{"compound": "wurtzite gallium antimonide", "system": "-0.5% biaxial strain parallel to (0001)", "method": "PBE0", "theoretical band gap [eV]": 1.50, "observed": "GaSb (P63mc): band gap = 0.84 eV (nanostructure, monochromated valence EELS onset)"}
{"compound": "trigonal Mo₄SeS", "space_group": "P3m1", "method": "rev-vdW-DF2", "volume [Å³ per atom]": 16.1}
{"compound": "FeTaSe₄", "system": "2D form, uniaxial Δa/a0 = +2.4%, with a the shortest lattice vector", "method": "PET-MAD-S 1.6 (machine-learned potential)", "lowest optical phonon at the zone centre (negative if imaginary) [cm⁻¹]": 66.59}
{"compound": "tetragonal GeZrO₄", "space_group": "P4̄m2", "method": "PBE", "remark": "doubtful: it includes the strain energy of another functional's geometry", "formation energy [eV per atom]": -2.27}
{"compound": "Hf2ZrO6", "space_group": "I4/mmm", "system": "at 4 GPa", "method": "PBEsol", "volume [Å³ per atom]": 10.5}
{"compound": "rhombohedral Bi₂RuFeO₆", "space_group": "R3", "method": "r2SCAN", "net magnetic moment [μB per atom]": 0.49}
{"compound": "orthorhombic WMo₃S₈", "space_group": "Imm2", "system": "+1% biaxial strain parallel to (010)", "method": "PBE+D3(BJ)", "volume [Å³ per atom]": 17.6}
{"compound": "WMoGe2Si2", "space_group": "Cm", "system": "+1.2% biaxial strain in the (010) plane", "method": "PBEsol", "density of states within about 0.2 eV of the Fermi level [states/eV per atom]": 0.175, "energy relative to the unstrained cell [meV/atom]": 5.588, "mean in-plane stress, positive in tension [GPa]": 5.141}
{"compound": "SiGe9", "space_group": "Imm2", "system": "-1.5% biaxial strain in the (100) plane", "method": "PBEsol", "lattice constant a [Å]": 4.041, "lattice constant b [Å]": 19.71, "lattice constant c [Å]": 5.564, "density [g/cm³]": 5.110, "mean distance to the nearest neighbour [Å]": 2.416, "shortest distance from Si to its first shell of neighbours [Å]": 2.384}
{"compound": "tetragonal cesium superoxide", "system": "external pressure of 6 GPa", "method": "LDA", "lowest optical phonon at the zone centre (negative if imaginary) [cm⁻¹]": 213.9}
{"compound": "cubic PdAu", "space_group": "Pm3̄m", "system": "keeping the PdCu lattice", "method": "r2SCAN", "bulk modulus [GPa]": 461}
{"compound": "orthorhombic VW", "space_group": "Cmmm", "system": "-2% biaxial strain parallel to (001)", "method": "PBEsol", "lattice constant a [Å]": 3.008, "lattice constant b [Å]": 4.317, "lattice constant c [Å]": 4.354, "density [g/cm³]": 13.79, "mean distance to the nearest neighbour [Å]": 2.631, "shortest distance from W to its first shell of neighbours [Å]": 2.631}